Computed values

Formula & Symmetry & System & Functional & Remark & Result & measured \\
\hline
ordered Hf$_{0.5}$Zr$_{0.5}$ & P-6m2, #187 & - & PBE & without LO-TO splitting & highest zone-center phonon 126 cm-1 & - \\
Ti & P6/mmm, #191 & - & MACE-MPA-0 (machine-learned potential) & without LO-TO splitting & highest zone-center phonon 180 cm-1 & - \\
CoNi$_{3}$SiGe$_{3}$ & Pm, #6 & - & PBEsol & - & volume 12.7 Å³/atom & - \\
ordered MoS$_{1.75}$Se$_{0.25}$ & Cm, #8 & uniaxial strain ε = +1.5% along [010] & PBE+D3(BJ) & - & energy relative to the unstrained cell 2.330 meV/atom; uniaxial stress, positive in tension 2.970 GPa & - \\
Mg$_{2}$CdZnO$_{4}$ & P4/mmm, #123 & - & LDA+SOC & - & theoretical band gap 0.17 eV & - \\
BaPb$_{3}$ & R-3m, #166 & (0001) plane strained biaxially by -2.25%, remaining dimensions unchanged & r2SCAN & - & theoretical band gap 0.00 eV & unstrained BaPb3 (R-3m): band gap 0 eV (a metal, no gap) \\
Sr2HfNbO6 & I4/m & - & WC & - & volume 13.2 Å³/atom & - \\
ordered Ge$_{1.5}$Si$_{1.5}$N$_{4}$ & P-6, #174 & uniaxial strain ε = -1% along [11-20] & PBEsol & - & volume 11.3 Å³/atom & - \\
MnP-type CrP & - & (001) biaxial strain, ε = +1.5% & r2SCAN & - & volume 12.2 Å³/atom & unstrained CrP (Pnma): volume 12.47 Å³/atom (diffraction) \\
W$_{2}$MoSi$_{6}$ & C222, #21 & (100) biaxial strain, ε = +2.4% & PBEsol & - & lattice constant a 4.522 Å; lattice constant b 8.120 Å; lattice constant c 6.748 Å; density 8.473 g/cm³; mean distance to the nearest neighbour 2.598 Å; shortest distance from Si to its first shell of neighbours 2.591 Å & - \\
TlInI$_{2}$ & P4/mmm, #123 & - & RPBE & - & hole mass (harmonic mean over directions) 0.858 m_e & - \\
Ag$_{5}$CuSn$_{6}$ & P-3m1, #164 & (0001) biaxial strain, ε = -1% & LDA & - & density of states within about 0.4 eV of the Fermi level 0.334 states/eV per atom; mean in-plane stress, positive in tension -1.645 GPa & - \\
BiSbSe3 & - & sheet & PBE+D3 & - & electron affinity 4.99 eV & - \\
In$_{2}$Al$_{2}$PAs$_{3}$ & Cm, #8 & uniaxial strain ∥ [010]: -2.4%, transverse dimensions constant & PET-OMAD-S (machine-learned potential) & - & energy relative to the unstrained cell 5.023 meV/atom; uniaxial stress, positive in tension -2.771 GPa & - \\
TaMoS4 & P-6m2 & at 6 GPa & r2SCAN & - & density of states within about 0.2 eV of the Fermi level 0.385 states/eV per atom & - \\
PbRuO$_{4}$ & P-42$_{1}$m, #113 & (100) biaxial strain, ε = -3% & PBEsol & - & lattice constant c 6.446 Å; density 8.528 g/cm³; mean distance to the nearest neighbour 1.963 Å; shortest distance from Ru to its first shell of neighbours 1.909 Å; longest distance from Ru to its first shell of neighbours 1.989 Å; strain normal to the (100) plane 3.742 % & - \\